Computed values

Within HISS, ordered In$_{0.25}$Al$_{0.75}$As in P$\bar{4}$m2 is found to have a computed largest energy gap near the Fermi level of 2.039 eV and a computed energy separation between the highest filled and lowest empty states of 2.039 eV.

Within GGA-PBEsol, In-site Li (Li$_{In}$) in indium disilicate in C2/m (substitution level 1/6) is found to have a computed largest energy gap near the Fermi level of 3.000 eV and a computed energy separation between the highest filled and lowest empty states of 0.000 eV.

Hg substituting for Ag in AgZnGaS3 in Cm (1 in 6) was studied in HSE, where its computed largest energy gap near the Fermi level equals 1.492 eV and its computed energy separation between the highest filled and lowest empty states equals 0.000 eV.

Zn-site Pt (Pt$_{Zn}$) in zinc metasilicate ilmenite (doped with 7.14% platinum) was studied in HSE, where its computed largest energy gap near the Fermi level equals 3.276 eV, its computed energy separation between the highest filled and lowest empty states equals 3.276 eV, its net spin magnetisation per cell equals 2 μB and its max. atomic spin moment m$_{s}$ equals 1.321 μB.

Mo substituting for W in Mg3WO6 in P21/c (1 in 4) was studied in DSH, where its computed largest energy gap near the Fermi level equals 5.282 eV and its computed energy separation between the highest filled and lowest empty states equals 5.282 eV.

Within B3LYP, a neutral missing Si atom (V$_{Si}$) in stishovite (silica) in P4$_{2}$/mnm (supercell size: 24 atoms) (remark: doubtful: the moment doesn't fit the electron count, so bands are partly filled on this k-mesh) is found to have a computed largest energy gap near the Fermi level of 6.498 eV, a computed energy separation between the highest filled and lowest empty states of 0.000 eV, a net spin magnetisation per cell of 3.75 μB and a max. atomic spin moment m$_{s}$ of 0.516 μB. In experiments on undoped SiO2 (P42/mnm), the optical gap is 8.75 eV (single crystal, 290 K, optical absorption threshold).

Cu-site Zn (Zn$_{Cu}$) in YCuF$_{6}$ in R$\bar{3}$ (substitution level 1/4) was studied in HSE, where its computed largest energy gap near the Fermi level equals 5.394 eV, its computed energy separation between the highest filled and lowest empty states equals 0.878 eV, its net spin magnetisation per cell equals 7 μB and its max. atomic spin moment m$_{s}$ equals 1.260 μB.

NbBr$_{2}$I$_{2}$ in Immm was studied in HISS, where its computed largest energy gap near the Fermi level equals 2.105 eV and its computed energy separation between the highest filled and lowest empty states equals 2.105 eV.

Within GW (G0W0 from r2SCAN), a neutral missing Ca atom (V$_{Ca}$) in Ca$_{3}$GeN$_{3}$ in R$\bar{3}$ (supercell size: 28 atoms) is found to have a computed largest energy gap near the Fermi level of 1.018 eV and a computed energy separation between the highest filled and lowest empty states of 1.018 eV.

Within HSE, Ba$_{3}$SiI$_{2}$ in Fddd is found to have a computed largest energy gap near the Fermi level of 0.657 eV and a computed energy separation between the highest filled and lowest empty states of 0.657 eV.

A neutral missing N atom (V$_{N}$) (site 2 of 3) in InAl$_{2}$N$_{3}$ in Cc (supercell size: 36 atoms) was studied in GGA-PBEsol, where its computed largest energy gap near the Fermi level equals 1.907 eV and its computed energy separation between the highest filled and lowest empty states equals 0.000 eV.

A neutral missing Ga atom (V$_{Ga}$) in TiGaF$_{5}$ in C2/c (supercell size: 28 atoms) was studied in GW (G0W0 from r2SCAN) (remark: doubtful), where its computed largest energy gap near the Fermi level equals 4.005 eV.